{"compound": "VMo2NbS8", "space_group": "Cm", "system": "neutral S-on-Mo antisite defect (S(Mo)) (site 1 of 2), 24-atom cell, chemical potentials of the pure elements", "method": "rVV10", "defect formation energy [eV]": 4.33}
{"compound": "Bi3GaO6", "space_group": "P21/c", "system": "S substituting for O (S(O)) (site 2 of 3), 1 out of 24", "method": "SevenNet-l3i5 (machine-learned potential)", "substitution energy E_sub [eV]": 1.69}
{"compound": "MgSnCoF6", "space_group": "P312", "system": "(11-20) surface, 5.3 Å film", "method": "HISS", "theoretical band gap [eV]": 5.94}
{"compound": "(100) Pd4Ge surface", "space_group": "Cmmm", "system": "6.0 Å thick film", "method": "r²SCAN", "average nearest-neighbor distance [Å]": 2.462, "vertical distance between the film's topmost and bottommost nuclei [Å]": 4.059, "min. internuclear distance [Å]": 2.449}
{"compound": "GeSb2Te4 (GST124)", "space_group": "R3m", "system": "Mo substituting for Ge (Mo(Ge)), 1 out of 4", "method": "rVV10", "remark": "doubtful: the moment doesn't fit the electron count, so bands are partly filled on this k-mesh", "total magnetic moment per cell [μB]": 3.001, "maximum local spin moment [μB]": 2.155}
{"compound": "CdIn2GeAs4", "space_group": "I-42m", "method": "MACE-MPA-0+D3(BJ) (machine-learned potential)", "bulk modulus B [GPa]": 59}
{"compound": "HfTiSe4", "space_group": "Imma", "system": "neutral Ti-on-Hf antisite, 24-atom cell, from the pure elements", "method": "HSE", "remark": "doubtful: it includes the strain energy of another functional's geometry", "defect formation energy [eV]": 0.86}
{"compound": "fluorite plutonium(IV) oxide", "system": "N substituting for O (N(O)), 1 out of 16", "method": "GGA-PBEsol", "substitution energy E_sub [eV]": 3.43}
{"compound": "Nb2MoWO10", "space_group": "P-4m2", "method": "DFT-LDA", "DOS within ~0.4 eV of E_F [states/eV per atom]": 0.298}
{"compound": "epsilon-indium monoselenide", "system": "Y substituting for In (Y(In)) (site 2 of 2), 1 out of 16", "lab value": "undoped InSe (P-6m2): band gap 1.31 eV (4 K, near-band-edge photoluminescence peak)", "method": "r2SCAN+rVV10", "theoretical widest band gap in the vicinity of the Fermi level [eV]": 0.839, "theoretical E_LUMO − E_HOMO [eV]": 0.839}
{"compound": "Zn7S2Te5", "space_group": "R3m", "system": "neutral Zn vacancy defect (Vac(Zn)) (site 6 of 7), 42 atoms/cell", "method": "BEEF-vdW", "remark": "doubtful", "total magnetic moment per cell [μB]": 0.359, "maximum local spin moment [μB]": 0.058}
{"compound": "BaPdInSn2", "space_group": "I4mm", "method": "DFT-LDA", "DOS within ~0.2 eV of E_F [states/eV per atom]": 0.380}
{"compound": "NbPtS3Se", "space_group": "Pm", "method": "LAK", "DOS within ~0.4 eV of E_F [states/eV per atom]": 0.427}
{"compound": "GaTaO4 (gallium tantalate)", "space_group": "Pnc2", "lab value": "GaTaO4 (P2/c): band gap 4.61 eV (powder, diffuse reflectance)", "method": "HSE", "theoretical widest band gap in the vicinity of the Fermi level [eV]": 5.074, "theoretical E_LUMO − E_HOMO [eV]": 5.074}
{"compound": "Cd2HgS3", "space_group": "Cmc21", "method": "PBEsol+D3", "theoretical direct gap E_g,dir [eV]": 0.688}
{"compound": "In2AlP3", "space_group": "Pm", "system": "neutral P vacancy defect (Vac(P)) (site 6 of 6), 24-atom cell, chemical potentials of the pure elements", "method": "r2SCAN+D3(BJ)-ATM", "defect formation energy [eV]": 3.55}
{"compound": "IrNiO4", "system": "slab cut parallel to the (001) plane, thickness: approx. 10 Å, indexing: ordered cell, substitution: N for outermost O", "method": "DFT-LDA", "DOS within ~0.2 eV of E_F [states/eV per atom]": 0.632, "maximum local spin moment [μB]": 0.002}
{"compound": "ZrIr2Zn", "space_group": "Fm-3m", "method": "GGA-PBEsol", "DOS within ~0.4 eV of E_F [states/eV per atom]": 0.215}
{"compound": "(001) YGaF6 surface", "space_group": "Fm-3m", "system": "16.2 Å thick film", "method": "HISS", "valence band maximum below the vacuum level [eV]": 11.26}
{"compound": "Hf2Pt3Pd", "space_group": "P4mm", "system": "(110) surface, 4.8 Å film", "method": "r²SCAN", "surface energy per unit area [J m⁻²]": 1.58}
{"compound": "SmCo2Ge2", "space_group": "I4/mmm", "system": "(101) surface, 7.3 Å film", "method": "GGA-PBEsol", "electron work function [eV]": 4.30}
{"compound": "Sn2SiGe3", "space_group": "Pmm2", "method": "HSE", "DOS within ~0.4 eV of E_F [states/eV per atom]": 0.040}
{"compound": "(110) Y8Al surface", "space_group": "I4/mmm", "system": "7.4 Å thick film", "method": "r²SCAN", "DOS within ~0.2 eV of E_F [states/eV per atom]": 1.779}
{"compound": "Cu4Al", "space_group": "P213", "system": "Hg substituting for Al (Hg(Al)), 1 out of 8", "method": "r2SCAN+SOC", "DOS within ~0.4 eV of E_F [states/eV per atom]": 0.292}